Simulation summary

compound, space group, method, bulk modulus [GPa], measured
C13H11CoNO6, P-1, r2SCAN+rVV10, 30, -
BaCrO4, Cmcm, r2SCAN, 44, BaCrO4 (Pnma): bulk modulus = 53 GPa (high-pressure X-ray diffraction in methanol-ethanol)
ScCo6Si6, P6/mmm, r2SCAN, 212, -
CaAg4Al8, I4/mmm, r2SCAN, 90, -
InGa2AlS6, C2/c, r2SCAN, 76, -
Sc2IrO6, P42/mnm, r2SCAN, 195, -
Aurivillius-phase calcium bismuth tantalate, Cmc21, r2SCAN, 83, -
AlTaO4 (aluminum orthotantalate), Pnc2, r2SCAN, 224, -
NdCuAl3, I4mm, r2SCAN, 91, -
La2NiPtSi4, Amm2, r2SCAN, 113, -
Pt2AuZn, R-3m, r2SCAN, 195, -
BaGa2Si2O8, C2/c, r2SCAN, 83, -
Ca8RhIn2, C2/m, r2SCAN, 29, -
Pd6Si5, P21/m, r2SCAN, 160, -
TiRh6Al, P4/mmm, r2SCAN, 247, -
Sr2Mn(OH)6, P21/c, r2SCAN+U, 55, -
Y5AuGa4, P4/mmm, r2SCAN, 74, -
Ba3YMg4, P4/mmm, r2SCAN, 21, -
CoMn2N2, I4/mmm, r2SCAN, 145, -
MgHgSi2P4, I-4, r2SCAN, 82, -
Sr2Ni3PdAs4, P-4m2, r2SCAN, 100, -
Rh4PdPt2, R-3m, r2SCAN, 249, -
Y3Mg2RhPt2Zn, Amm2, r2SCAN, 94, -
ZnSc5Se4, I4/m, r2SCAN, 81, -
InOF (indium oxide fluoride), Fddd, r2SCAN, 159, -
Y5MgIn3, P63/mcm, r2SCAN, 57, -
Rh3Se4, P-1, r2SCAN, 108, -
SrCaTe2, P63/mmc, r2SCAN+rVV10, 38, -
Pd6In2B, P4/mmm, r2SCAN, 157, -
Ca3YB24, Cmmm, r2SCAN, 162, -
Co(SO4)F, P-1, r2SCAN+U, 61, -
M'-type terbium orthotantalate, -, r2SCAN, 165, -